Computed values

| formula | space group | system | experiment | theory | remark | result |
|---|---|---|---|---|---|---|
| FeBe | Pm-3m | - | - | PBE | - | mean atomic volume 9 Å³/atom |
| SrIr₂B₂ | I4/mmm | - | - | PBE | - | magnetic moment per atom 0.0 μB/atom |
| Pb₃InTe₄ | Fm-3m | - | - | r²SCAN+rVV10 | - | density 7.75 g/cc; decomposition energy (negative if stable) 33 meV per atom; cohesive energy Ec 3.19 eV per atom |
| Na₂CuFe₂O₆ | C2 | - | - | r2SCAN | - | formation energy from the elements -1.4 eV per atom |
| Pd₃PbBiS₂ | R-3m | - | - | r2SCAN | - | mean atomic volume 21 Å³/atom |
| RbSi₂As₂ | C2/m | - | - | r2SCAN | - | density 3.74 g/cc; cohesive energy Ec 3.52 eV per atom |
| NaCaUCl6 | P3 | - | - | r²SCAN+rVV10 | - | magnetic moment per atom 0.0 μB/atom |
| CsRb₄F₅ | C2/m | - | - | r2SCAN | - | magnetic moment per atom 0.0 μB/atom |
| Li₂Sn₃O₇ | C2/m | gap: HSE06, wavelength: 589, thickness: 500 | - | r²SCAN+rVV10 with independent particles and HSE06's gap, where absorption reaches 1 per μm | by direct transitions alone, 0.24 eV above the indirect gap | photon energy at which the absorption coefficient reaches 1 μm⁻¹ 4.33 eV |
| NaVO3 | P21/m | no spin | NaVO3 (β, metamunirite, Pnma): density = 2.877 g/cm³ (synthetic, specific gravity) | r2SCAN | - | density 2.81 g/cc; cohesive energy Ec 5.34 eV per atom |
| Sc2O3 | C2/m | - | Sc2O3 (cubic, Ia-3): band gap = 6.0 eV | PBE | - | calculated Eg 4.2 eV |
| Cu2NiO3 | C2/m | - | - | r2SCAN | - | calculated lowest direct bandgap 0.54 eV |
| defect chalcopyrite HgIn₂Se₄ | - | - | band gap = 1.58 eV (experimental column of Table 2) | GW (G0W0@r²SCAN) | - | calculated Eg 1.6 eV |
| Na₄AuSb₂ | R-3m | - | - | r²SCAN+rVV10 | - | formation energy from the elements -0.4 eV per atom |
| Ba2GeSe4 | P21/m | - | volume = 30.72 Å³/atom (diffraction) | PBE | - | mean atomic volume 32 Å³/atom |
| BaZnCrO₄ | P6₃ | - | - | PBE | - | formation energy from the elements -2.1 eV per atom |